Calculated properties

formula; symmetry; system; lab value; theory; remark; result
HgGaO2; Cmmm; -; -; vdW-DF-cx; -; enthalpy of formation -1.19 eV atom⁻¹
ordered Sn0.5Ge0.5; R-3m; +2% (0001) biaxial strain; -; PET-MAD-S 1.6 (machine-learned potential); -; volume per atom 30.2 Å³ per atom
CoNiCu; P3m1; -; -; PBE; -; volume per atom 11.2 Å³ per atom
TiTaCN; R3m; at 6 gigapascals; -; PBE; -; "DOS within ~0.2 eV of E_F 0.312 states/eV per atom; mean Fermi velocity ⟨v_F⟩ 7.131 10⁵ m/s"
WS2; -; atomically thin sheet, ε_biax = +4% in plane; -; PBEsol; -; "⟨d_NN⟩ 2.428 angstrom; thickness between the outermost atoms 3.050 angstrom; shortest S nearest-neighbour distance 2.428 angstrom; maximum distance from S to its first-shell neighbors 2.428 angstrom"
PdS2; Pbca; -2.4% (001) biaxial strain, out-of-plane dimension fixed; -; PBE+D3(BJ); -; "⟨d_NN⟩ 2.146 angstrom; shortest Pd nearest-neighbour distance 2.303 angstrom; maximum distance from Pd to its first-shell neighbors 2.319 angstrom"
Mg4As2O9; P-3c1; -; -; PBE+D4; -; CBM effective mass 0.37 m_e
Cd3HgS4; P-43m; on the lattice of Cd3HgSe4; -; PBEsol; -; "Poisson's ratio from the Hill-averaged bulk and shear moduli 0.247; v_L (polycrystal) 3.436 km s⁻¹; transverse elastic wave velocity in the polycrystal 1.992 km s⁻¹; Debye characteristic temperature from elastic data 216.1 K"
rocksalt VO; Fm-3m; using the VN cell parameters; -; HSE06; -; magnetic moment 1.49 Bohr magnetons per atom
ordered SnS0.5Se1.5; P3m1; -; -; r2SCAN+D3(BJ)+SOC; doubtful: it includes the strain energy of another functional's geometry; enthalpy of formation -0.46 eV atom⁻¹
ZrTaC2; R-3m; -; -; r²SCAN; -; DOS within ~0.2 eV of E_F 0.218 states/eV per atom
InTe; P-6m2; -; InTe (Fm-3m): volume = 29.22 Å³/atom (diffraction); CHGNet 0.3.0+D3(BJ) (machine-learned potential); doubtful: it relaxed to a cell whose proportions differ from the given one's by over 8%; volume per atom 35.0 Å³ per atom
B2 CsI; -; at 8 gigapascals; -; PBE; doubtful; harmonic average of the effective mass of holes over crystal directions 0.585 m_e
ordered Ge0.1Si0.9; Cm; -2% axial strain in the [010] direction; -; GFN1-xTB (tight binding); -; CBM effective mass 0.37 m_e
Sb2Se3; -; sheet, +2% biaxial strain in its plane; -; PBE; -; "E_strain 2.659 meV atom⁻¹; mean normal membrane stress (tension positive) 0.518 N/m"
Sn3S5Se; P3m1; +1.5% uniaxial strain along [0001]; -; HSE06@PBE; -; calculated band gap E_g 1.43 eV
VSnS4; P3m1; alternating spin-up and spin-down (0001) planes; -; PBE+D3(BJ); -; "unit cell dimension a 3.472 angstrom; c-axis length 11.41 angstrom; density 4.155 g/cm^3; ⟨d_NN⟩ 2.469 angstrom"
BiAlH6; Fm-3m; -; -; PBEsol; -; DOS within ~0.2 eV of E_F 0.101 states/eV per atom
NaAg4P2; R-3m; -; -; SevenNet-0 (machine-learned potential); -; lowest zone-center optical phonon frequency (negative if imaginary) 46.24 1/cm
CuBiS3; R-3c; at 6 gigapascals; -; rev-vdW-DF2; doubtful; DOS within ~0.2 eV of E_F 0.415 states/eV per atom
ZrTa3Ge4; Pmm2; -; -; PET-OMat-S (machine-learned potential); doubtful: it relaxed to a cell whose proportions differ from the given one's by over 8%; enthalpy of formation -0.22 eV atom⁻¹
CuSn; P63/mmc; using the AuSn cell parameters; -; PBEsol; -; "DOS within ~0.2 eV of E_F 0.403 states/eV per atom; mean Fermi velocity ⟨v_F⟩ 10.19 10⁵ m/s; G_VRH 18.75 GPa; E_Hill 45.10 GPa; c11 53.99 GPa; c12 20.63 GPa"
WMoCo6; P4/mmm; -; -; PBEsol; -; volume per atom 11.2 Å³ per atom
epsilon-TiH2; -; -; -; PBE; doubtful; mean Fermi velocity ⟨v_F⟩ 2.139 10⁵ m/s